DFT results

Formula, Space group, System, Theory, Result, observed
Cu3Au-type MnPt3, -, "(111) biaxial strain, ε = +2%", OFR2, V/N 15 A^3/atom, unstrained MnPt3 (Pm-3m): volume = 14.80 Å³/atom (diffraction)
Ta2CB, P-3m1, on the lattice of Ta2CN, HSEsol+SOC, electronic density of states near the Fermi level (within about 0.2 eV) 0.497 states/eV per atom, -
TiMo5Ge2, P-4m2, -, MS-B86bl, electronic density of states near the Fermi level (within about 0.2 eV) 0.461 states/eV per atom, -
rock-salt cadmium monoxide, -, -, rVV10, E_form -1.2 eV atom⁻¹, "formation enthalpy = -258.2 kJ/mol, or -1.338 eV/atom (fcc, 298 K)"